DFT results

Formula & Space group & measured & Functional & Result \\
\hline
CsMo2O3(PO4)2 & P21/c & volume 15.27 Å³/atom (diffraction) & r2SCAN+U & cell volume per atom 15.7 Å3/atom \\
SbTeSe3 & P21/m & - & r2SCAN+rVV10 & imaginary part of the interband dielectric function at 3 eV 13; imaginary part of the interband dielectric function at 5 eV 6.3 \\
RbBeF$_3$ & P2$_1$2$_1$2$_1$ & - & DFT (r2SCAN) & electron mass parallel to the c-axis 0.54 mₑ; electron effective mass along b 0.59 mₑ; electron effective mass along a 0.60 mₑ \\
Ru2Te3Se & Pm & - & hybrid DFT (HSE06) & theoretical band gap 0.00 eV \\
Sc$_3$ZrAl$_4$ & Pmma & - & DFT (r2SCAN) & cell volume per atom 19.2 Å3/atom \\
Cs3BaMn2F9 & P-3m1 & - & hybrid DFT (HSE06) & theoretical band gap 5.52 eV \\
Sc$_5$Mg$_2$RhPt$_2$ & P4/mbm & - & DFT (r2SCAN) & ε$_1$ at 633 nm -2.3; imaginary part of the relative permittivity at 633 nm 18 \\
BaCuVTe$_3$ & Cmcm & - & r2SCAN+rVV10 & ρλ along the worst axis 222 ×10⁻¹⁶ Ω m²; transport spin polarization 25 % \\
MoPt$_2$ & Immm & - & DFT (r2SCAN) & average interband contribution to Im(ε) in the 800–2500 nm range 41 \\
C$_{10}$H$_{18}$O$_{10}$Sr & P-1 & - & r2SCAN+rVV10 & slope of E$_g$ versus pressure 60.6 meV/GPa; theoretical dE_g/d ln V -0.73 eV; theoretical change in the smallest direct energy gap per unit volumetric strain 0.26 eV; bulk modulus B 12.1 GPa \\
Ca$_2$Au$_3$Zn$_2$ & C2/m & - & DFT (r2SCAN) & mean Bader atomic volume of calcium 13.7 Å3; mean Bader atomic volume of gold 27.6 Å3; mean Bader atomic volume of zinc 16.8 Å3 \\
Mn$_3$Ni$_{12}$Ge & P4/mmm & - & DFT (r2SCAN) & magnetization 1.14 T; spin polarisation P(E$_F$) -26 % \\
LuCu$_3$Al$_2$ & Cmmm & - & DFT (r2SCAN) & cell volume per atom 15.2 Å3/atom \\
DyWO$_4$Cl & C2/m & - & DFT (r2SCAN) & stiffness matrix element C$_{44}$ 16.6 GPa; stiffness matrix element C$_{55}$ 36.3 GPa; stiffness matrix element C$_{66}$ 4.0 GPa; stiffness matrix element C$_{15}$ 10.0 GPa; stiffness matrix element C$_{25}$ -1.7 GPa; stiffness matrix element C$_{35}$ -5.0 GPa \\
Pa6P2Te3S & C2/m & - & r2SCAN+rVV10 & DOS(E$_F$) 1.61 per eV per atom \\
Na$_3$Mg$_2$MoO$_6$ & C2/m & - & hybrid DFT (HSE06) & largest sphere-integrated Mo moment magnitude 0.53 μ_B \\